DFT results

| crystal | symmetry | system | lab value | method | remark | result |
|---|---|---|---|---|---|---|
| S1 Se1 Zn2 | Cm | - | - | DFT-PBEsol | - | a 14.40 Å; b-axis length 3.882 Å; unit cell dimension c 6.722 Å; theoretical density 4.828 g/cm3; average nearest-neighbor distance ⟨dNN⟩ 2.355 Å; lattice angle β of the conventional cell 117.7 degrees |
| Mo1 Te4 W1 | P6̄m2 | -2.25% (0001) biaxial strain, out-of-plane dimension fixed | - | rev-vdW-DF2 | - | harmonic mean of the directional hole effective masses 0.549 m0; strain energy 13.67 meV per atom; average in-plane normal stress (+ tensile, − compressive) -3.944 GPa |
| Al1 As1 Ga1 N1 | P1 | - | - | PET-OMAD-S (machine-learned potential) | - | atomic volume 16.3 Å³/atom |
| NbSeTe | P3m1 | +0.75% biaxial strain in the (0001) plane | - | PBE+D3(BJ) | - | a 3.539 Å; unit cell dimension c 25.39 Å; theoretical density 7.224 g/cm3; average nearest-neighbor distance ⟨dNN⟩ 2.675 Å; shortest Nb nearest-neighbour distance 2.592 Å; maximum first-shell bond length around niobium 2.796 Å |
| MnNbO4 | Cmmm | - | - | DFT-PBE | not the ground state | maximum local spin moment 3.204 μB |
| Sr2PbTi3O9 | P4/mmm | at 16 GPa | - | PET-OMat-S (machine-learned potential) | - | atomic volume 11.4 Å³/atom |
| ScMoC2 | P63/mmc | - | - | DFT-PBEsol | - | formation energy -0.45 eV atom⁻¹ |
| Fe5 Ni1 O8 | R3̄m | -0.5% isotropic strain within the (0001) plane | - | DFT (LDA) | not the ground state; doubtful: the cells may be in different spin or electronic states, so their differences needn't come from the stated change | D(E) averaged from about 0.4 eV below to about 0.4 eV above EF 1.024 states/eV per atom; spin polarization P close to the Fermi level -16.10 %; maximum local spin moment 3.609 μB |
| Au2BC2 | I4/mmm | - | - | SevenNet-l3i5 (machine-learned potential) | - | formation energy 1.20 eV atom⁻¹ |
| Ag1 As1 Hg1 Te3 | Cc | - | - | DFT-r2SCAN | - | average Te-site bond length (first coordination sphere) 2.819 Å |
| BiSbTe3 | R3m | - | - | DFT-HSE06 | - | theoretical direct band gap 0.372 eV |
| Hf1 Si4 W1 Zr2 | Pm | - | - | DFT-PBE | - | atomic volume 16.6 Å³/atom |
| Ga1 In1 S2 | P6̄m2 | - | - | PBE+D3(BJ) | - | C13 11.87 GPa; C33 38.17 GPa; C44 11.10 GPa; Poisson's ratio (Hill) 0.252 |
| Ge1 N8 Si5 | I4̄ | +0.8% isotropic strain within the (001) plane | - | HSE06@PBE | - | theoretical bandgap 5.10 eV |
| Al1 Dy1 Fe2 | P3̄m1 | - | - | DFT-PBE | - | formation energy -0.22 eV atom⁻¹ |
| C4 Hf1 Nb1 Ta2 | I4/mmm | +1.5% isotropic strain within the (110) plane | - | DFT-PBEsol | - | D(E) averaged from about 0.2 eV below to about 0.2 eV above EF 0.296 states/eV per atom; strain energy 10.20 meV per atom; average in-plane normal stress (+ tensile, − compressive) 9.668 GPa |
| Au1 Pt2 | P3̄m1 | in the Pt₂Pd lattice | - | DFT-r2SCAN | - | D(E) averaged from about 0.2 eV below to about 0.2 eV above EF 1.092 states/eV per atom; mean magnitude of the group velocity on the Fermi surface 4.347 10⁵ m/s |
| Ca2 O6 Si1 Ti1 | P4/mmm | uniaxial [110] strain of -0.5% | unstrained Ca2 O6 Si1 Ti1 (Fm-3m): volume 10.17 Å³/atom (diffraction) | LAK | - | atomic volume 10.5 Å³/atom |
| O6 Sc3 Ti1 | P6̄2m | - | - | WC | - | D(E) averaged from about 0.2 eV below to about 0.2 eV above EF 0.478 states/eV per atom; spin polarization P close to the Fermi level 52.98 %; maximum local spin moment 0.371 μB |
| Fe2CoPd2Ni | Amm2 | - | - | EAM (force field) | - | bulk modulus 161 GPa |
| AgInCuSn | Pmn21 | +3.6% shear strain between [100] and [010] | - | DFT-r2SCAN | - | theoretical bandgap 0.00 eV |
| Cs1 F2 Rb1 | P4/mmm | - | - | PET-MAD-S 1.6 (machine-learned potential) | - | G_VRH 12.48 GPa; Hill-averaged Young's modulus 32.31 GPa; C11 42.80 GPa; C12 24.70 GPa; C13 11.57 GPa; C33 54.42 GPa |
| B2 MgTl | Pm-3m | - | a = 3.635 Å (CsCl type (B2)) | DFT-PBEsol | - | a 3.605 Å; theoretical density 8.103 g/cm3; average nearest-neighbor distance ⟨dNN⟩ 3.122 Å |
| HfMoCN | P3m1 | - | - | LAK | - | D(E) averaged from about 0.2 eV below to about 0.2 eV above EF 0.348 states/eV per atom; mean magnitude of the group velocity on the Fermi surface 3.934 10⁵ m/s |
| B2 Nb1 Ta1 | P4/mmm | - | - | PET-MAD-S 1.6 (machine-learned potential) | - | G_VRH 145.7 GPa; Hill-averaged Young's modulus 363.7 GPa; C11 428.1 GPa; C12 198.1 GPa; C13 99.24 GPa; C33 517.7 GPa |
| Fe3Co2Pd | P4/mmm | - | - | DFT-PBE | - | formation energy -0.04 eV atom⁻¹ |
| Mn1 Se1 | P6₃/mmc | +2.4% isotropic strain within the (112̄0) plane | unstrained Mn1 Se1 (NaCl type, Fm-3m): band gap 2.5 eV | RPBE | not the ground state | theoretical bandgap 0.00 eV |
| Ge1 O8 Zn7 | Cm | - | - | rev-vdW-DF2 | - | theoretical density 6.338 g/cm3; average nearest-neighbor distance ⟨dNN⟩ 2.006 Å; a 4.212 Å; b-axis length 4.136 Å; unit cell dimension c 19.91 Å; lattice angle β of the conventional cell 95.88 degrees |
| ST12 C | - | - | C (graphite, P63/mmc): density 2.26 g/cm³ (298 K) | DFT-PBEsol | - | theoretical density 3.591 g/cm3; average nearest-neighbor distance ⟨dNN⟩ 1.566 Å; a 3.785 Å; unit cell dimension c 4.652 Å; minimum C–neighbor distance d_min 1.566 Å |
| Ge1 Pt3 | C2/m | under 3 GPa | - | DFT-PBEsol | - | theoretical bandgap 0.00 eV |
| Bi1 Na6 P1 | P6̄m2 | - | - | WC | - | atomic volume 27.3 Å³/atom |
| B4 Ge1 | R3̄m | - | - | DFT-PBEsol | - | D(E) averaged from about 0.4 eV below to about 0.4 eV above EF 0.088 states/eV per atom |